Computed values

rutile SnO2 in P42/mnm, tetragonal, -2% [100] uniaxial strain by rigid-ion Morse (force field) => V/N 11.9 Å³ per atom [measured: unstrained SnO2 (P42/mnm): volume 11.92 Å³/atom (diffraction)]